Computed values

GeSi4 [R3m] | DFT (PBE) | cell volume per atom 21.4 Å^3/atom
CuNi [P-6m2, No. 187], -2% biaxial strain in the (0001) plane | DFT (PBE) (remark: doubtful) | electronic density of states near the Fermi level (within about 0.2 eV) 1.185 states/eV per atom
TaAl [P3m1, No. 156], on the lattice of AlW | r2SCAN meta-GGA | mean nearest-neighbor separation 2.760 angstrom | Ta-site bond length averaged over the 12 nearest neighbours 2.832 angstrom
α′-AlH3 | DFT (PBE) | theoretical band gap E_g 2.85 eV; vs experiment: AlH3 (R-3c): optical gap 3.72 eV (powder, UV-vis diffuse reflectance absorption edge)
NiMn2O3 [P-3m1, No. 164] | rigid-ion Morse (force field) | cell volume per atom 10.3 Å^3/atom
CoIn3 [P42/mnm], on the lattice of RhIn3 | DFT (PBE) | electronic density of states near the Fermi level (within about 0.4 eV) 0.488 states/eV per atom
Chevrel-phase SnMo6S8, +0.8% uniaxial strain along [0001] | PET-MAD-S 1.6 (machine-learned potential) | cell volume per atom 19.0 Å^3/atom; vs experiment: unstrained SnMo6S8 (R-3): volume 18.54 Å³/atom (diffraction)
InScLa2O6 [P4/mmm, No. 123] | MACE-MPA-0 (machine-learned potential) | elastic constant C44 55.03 GPa | polycrystalline Poisson's ratio ν (Hill average) 0.293 | v_L (polycrystal) 6.361 km/s | transverse elastic wave velocity in the polycrystal 3.442 km/s | Debye temperature derived from elastic moduli 474.3 K